First-principles data

- Li3BrCl2 (Fdd2, #43): r²SCAN cell volume per atom 22 Å3/atom
- Fe8Ge (I4/mmm, #139): r²SCAN cell volume per atom 12 Å3/atom
- RbCdPdBr6 (C2, #5): r2SCAN+rVV10 cell volume per atom 34 Å3/atom
- Co3Ta2Se8 (Pbam, #55): r²SCAN cell volume per atom 22 Å3/atom
- Ca3Cd2P4 (C2/m, #12): r²SCAN cell volume per atom 22 Å3/atom
- RhPt3Al4 (R3, #146): r²SCAN cell volume per atom 14 Å3/atom
- BaAu6Sn8 (R-3, #148): r²SCAN cell volume per atom 27 Å3/atom
- YSn (Cmcm): r²SCAN cell volume per atom 28 Å3/atom
- KPb2BiCl8 (P2/m, #10): r2SCAN+rVV10 cell volume per atom 32 Å3/atom
- YAgAu3 (P21/m): r²SCAN cell volume per atom 19 Å3/atom
- Hf3Ru4Sb (R-3m, #166): r²SCAN cell volume per atom 17 Å3/atom
- CdIn2SnBr6 (P4mm, #99): r2SCAN+rVV10 cell volume per atom 36 Å3/atom
- Ca2Ag3Sn (Fmmm, #69): r²SCAN cell volume per atom 24 Å3/atom
- CaVMoO6 (Cc, #9): r2SCAN+U cell volume per atom 13 Å3/atom
- BaCa2Cu (P4/mmm, #123): r²SCAN cell volume per atom 36 Å3/atom
- MnFe14Ga (Cmmm, #65): r²SCAN cell volume per atom 12 Å3/atom
- TaRhCuGa (F-43m, #216): r²SCAN cell volume per atom 14 Å3/atom
- C6H5N3OS (P21, #4): r2SCAN+rVV10 cell volume per atom 10 Å3/atom; vs lab value: volume 10.86 Å³/atom (diffraction)
- In (Fddd, #70): r²SCAN cell volume per atom 26 Å3/atom; vs lab value: In (I4/mmm): volume 25.49 Å³/atom (diffraction)
- Cs4CaCd3Br12 (Im-3m, #229): r2SCAN+rVV10 cell volume per atom 34 Å3/atom
- La5Pb3I (P63/mcm, #193): r²SCAN cell volume per atom 34 Å3/atom; vs lab value: volume 31.68 Å³/atom (293 K, diffraction)
- Ca2Ir2AlSn3 (Cm, #8): r²SCAN cell volume per atom 22 Å3/atom
- TaNb4Ni4P4 (I4/m, #87): r²SCAN cell volume per atom 13 Å3/atom
- C19H24Cl2N2O9 (P1, #1): r2SCAN+rVV10 cell volume per atom 9 Å3/atom